Computed values

TlLuS₂ in R-3m, #166, +2% [0001] uniaxial strain by MACE-MPA-0 (machine-learned potential) → energy relative to the unstrained cell 2.176 meV/atom, uniaxial stress, positive in tension 1.350 GPa
hexagonal tungsten mononitride in P-6m2, #187 by LDA → volume 10 Å³/atom; vs experimental value: volume 10.23 Å³/atom (diffraction)
argutite (germania), TiO2 (rutile) type input geometry by HSE06@PBE → calculated smallest direct gap 3.154 eV; vs experimental value: band gap 4.68 eV (rutile)
ordered W₀.₅Mo₀.₅Ge₀.₅Si₁.₅ in Pm, #6, +1% (001) biaxial strain by PBEsol → density of states within about 0.4 eV of the Fermi level 0.151 states/eV per atom, energy relative to the unstrained cell 3.920 meV/atom, mean in-plane stress, positive in tension 4.662 GPa
Ni2InBi in Pmn21, +3% biaxial strain in the (010) plane by PET-OMAD-S (machine-learned potential) → energy relative to the unstrained cell 8.446 meV/atom, mean in-plane stress, positive in tension 2.546 GPa
chromium ditelluride, sheet by r2SCAN (remark: not the ground state) → density of states within about 0.2 eV of the Fermi level 0.393 states/eV per atom, spin polarisation near the Fermi level 50.22 %, largest spin moment on one atom 2.986 μB
PtAg3 in P2/m by PBEsol → density of states within about 0.2 eV of the Fermi level 0.351 states/eV per atom, mean Fermi velocity 7.924 10⁵ m/s
HgTe in P3221 by PBE+D4 → hole mass (harmonic mean over directions) 0.793 m_e; vs experimental value: HgTe (F-43m): hole mass 0.42 m_e (from low-temperature measurements)
ordered W₀.₅Mo₀.₅N in P3m1, #156, -0.8% (0001) biaxial strain by PET-OMat-S (machine-learned potential) → energy relative to the unstrained cell 3.181 meV/atom, mean in-plane stress, positive in tension -6.285 GPa
ZrWSe₂Te₂ in P2/m, #10 by r2SCAN+SOC → density of states within about 0.2 eV of the Fermi level 0.577 states/eV per atom
In₂GaSb₃ in Imm2, #44 by PBEsol (remark: doubtful) → elastic Debye temperature 205.4 K
Cd2MgSe3 in P3m1, +3% uniaxial strain along [1-100] by PET-OMAD-S (machine-learned potential) → energy relative to the unstrained cell 3.110 meV/atom, uniaxial stress, positive in tension 1.273 GPa